Calculated properties

A neutral O vacancy (site 4 of 6) in monoclinic ordered Ga1.5Al0.5O3 [Cm] (30-site supercell) was studied in HSE06@PBE, where its calculated maximum gap around the Fermi energy equals 2.548 eV and its calculated gap between the highest occupied and lowest unoccupied levels equals 2.548 eV. In the lab, Ga1.5Al0.5O3 (alloy, monoclinic beta, C2/m) shows a band gap of 5.15 eV (film, XPS energy loss onset). A neutral Ba vacancy (site 2 of 2) in monoclinic Ba2YInTe5 [P2_1] (36-site supercell) was studied in DFT-PBE (remark: doubtful: the moment doesn't fit the electron count, so bands are partly filled on this k-mesh), where its calculated maximum gap around the Fermi energy equals 0.707 eV and its calculated gap between the highest occupied and lowest unoccupied levels equals 0.000 eV. As measured, undoped Ba2YInTe5 (Cmc21) has a band gap of 1.36 eV (powder, diffuse reflectance). A neutral Te vacancy (site 5 of 7) in triclinic ordered GeSb2Se0.5Te3.5 [P1] (28-site supercell) was studied in HSE06@PBE (remark: doubtful), where its calculated maximum gap around the Fermi energy equals 0.448 eV and its calculated gap between the highest occupied and lowest unoccupied levels equals 0.448 eV. trigonal MgZn5O6 [P3m1] was studied in HSE06@PBE, where its calculated maximum gap around the Fermi energy equals 2.805 eV and its calculated gap between the highest occupied and lowest unoccupied levels equals 2.805 eV. Substitutional Li on the Zn site (site 3 of 3) in trigonal ordered Cd0.5Zn0.5S0.5Se0.5 [P3m1] (site fraction 1/9) was studied in DFT-PBE, where its calculated maximum gap around the Fermi energy equals 0.897 eV and its calculated gap between the highest occupied and lowest unoccupied levels equals 0.000 eV. In experiments on Cd0.5Zn0.5S0.5Se0.5 (wurtzite, P63mc), the band gap is 2.45 eV (film, 300 K, optical transmission). Within PBEsol0, substitutional Sc on the Y site in elpasolite Rb2NaYF6 (site fraction 1/4) is found to have a calculated maximum gap around the Fermi energy of 9.613 eV and a calculated gap between the highest occupied and lowest unoccupied levels of 9.613 eV. Substitutional Ge on the P site (site 2 of 2) in orthorhombic B5P3As2 [Imm2] (site fraction 1/9) was studied in GFN1-xTB (tight binding), where its calculated maximum gap around the Fermi energy equals 1.552 eV and its calculated gap between the highest occupied and lowest unoccupied levels equals 0.000 eV. Within HSE06@PBE, Al2InGa9N12 [Cm] is found to have a calculated maximum gap around the Fermi energy of 3.261 eV and a calculated gap between the highest occupied and lowest unoccupied levels of 3.261 eV.